Calculated properties

VCa2O4 in I4/mmm by RPA@r²SCAN -> heat of formation -2.99 eV atom⁻¹
TaNbGe2Si2 in C2/m by DFT-PBEsol -> mean atomic volume 15.2 Å3/atom
LaAgAlIn in F-43m, on the lattice of LaAgZnIn by WC -> calculated band gap E_g 0.00 eV
Ag3As11 in Cm, +2% biaxial strain in the (001) plane by MACE-MPA-0 (machine-learned potential) -> wavenumber of the lowest-lying optical phonon at the Brillouin zone centre (negative if imaginary) 41.89 cm-1
Ba4Te3O in Pm-3m by DFT (r2SCAN) -> harmonic mean of the directional hole effective masses 1.385 m₀
NiIrSrBaO6 in F-43m by DFT-PBEsol (remark: doubtful: the cell and its end members may not have kept one structure) -> energy of mixing ΔE_mix (reference states: Ba2IrNiO6 and Sr2IrNiO6, both in space group Fm-3m) 5.017 meV per atom
Ga2Te5 in I4/m, +1.5% uniaxial strain along [100] by hybrid DFT (HSE06) -> calculated band gap E_g 1.66 eV [expt.: Ga2Te5 (I4/m): smallest direct gap 1.36 eV (film, optical absorption corrected for scattering)]
Pt2PdSb2 in R-3m, -1% uniaxial strain along [1-100] by r²SCAN+SOC -> density of states within about 0.2 eV of the Fermi energy 0.366 states/eV per atom